compound	symmetry	system	method	remark	result	experiment
NbHf3CN3	P3m1	-	r2SCAN	-	E_form -1.48 eV per atom	-
PtHf2Se3Te3	Cm	-2% uniaxial strain along [010]	HSE06+D3(BJ)	-	theoretical lowest direct bandgap 0.766 eV	-
MoWS3Te	P3m1	-	r2SCAN+D3(BJ)	-	theoretical band gap E_g 0.18 eV	-
Mg2GeSe4	Fd-3m	-	BLYP	without LO-TO splitting	highest optical phonon frequency at Γ 269 cm-1	-
BiCa2SbO6	C2/m	-	HSE06	-	theoretical band gap E_g 3.45 eV	-
ZnWO4	P2/c	+2.4% uniaxial strain along [001]	LDA	-	atomic volume 10.7 Å³/atom	unstrained ZnWO4 (P2/c): volume = 11.07 Å³/atom (293 K, diffraction)
NbYN2	P6_3/mmc	+3% biaxial strain in the (0001) plane	PBEsol	doubtful: the gap is so narrow that the bands may be crossed or inverted	theoretical lowest direct bandgap 0.310 eV	-
GaIn2BSb2P2	Pmm2	-	HSE06	-	E_form 0.02 eV per atom	-